Computed values

Ga2AlAs3 [P3m1] / HSE06@PBE / calculated smallest direct gap: 1.729 eV
TaVO5 [Cmmm] / LAK (remark: doubtful: the gap is so narrow that the bands may be crossed or inverted) / calculated smallest direct gap: 0.022 eV
BaCaHf2O6 [Pmm2] / PW91 / calculated smallest direct gap: 3.889 eV
In2Al2GaN5 [No. 5] / PBE / calculated smallest direct gap: 1.406 eV
Ge2STe [No. 8] / GLLB-SC / calculated smallest direct gap: 0.847 eV
YAlO3 [No. 74], ε_[100] = -2.25%, uniaxial / LDA / calculated smallest direct gap: 4.269 eV
CsKHfF6 [P3m1], +2.4% biaxial strain in the (0001) plane / HSE06@PBE / calculated smallest direct gap: 9.340 eV
CdZnSe2 [No. 160], +3% (0001) biaxial strain / HSE06@PBE / calculated smallest direct gap: 1.480 eV; vs measured: unstrained CdZnSe2 (alloy, F-43m): band gap 2.1 eV (experimental value quoted from Adachi's 2009 compilation)
KMgAs [No. 129], -1.5% (100) biaxial strain / HSE06@PBE / calculated smallest direct gap: 1.888 eV
defect chalcopyrite CdGa2Se4, -3% (001) biaxial strain, out-of-plane dimension fixed / HSE06@PBE / calculated smallest direct gap: 2.351 eV; vs measured: unstrained CdGa2Se4 (thiogallate, I-4): smallest direct gap 2.32 eV (300 K, allowed transition, optical)
NaLiNb2O6 [No. 146], +0.75% (11-20) biaxial strain / optB88-vdW / calculated smallest direct gap: 3.181 eV
YScGa4N6 [Cm], +2.4% biaxial strain in the (001) plane / PBE+SOC / calculated smallest direct gap: 2.305 eV
Hf3ZrO8 [No. 115], +3% (110) biaxial strain / PBE0@PBE / calculated smallest direct gap: 6.935 eV
SrIBr [No. 129] / PBE / calculated smallest direct gap: 3.281 eV; vs measured: SrIBr (Pnma): optical gap 5.7 eV (78 K)
cubic BaSnO3 [Pm-3m] / HSE06 / calculated smallest direct gap: 2.919 eV; vs measured: smallest direct gap 3.1 eV (cubic perovskite, single crystal, optical transmission)
Bi4O3S3 [No. 10] / SCAN / calculated smallest direct gap: 0.731 eV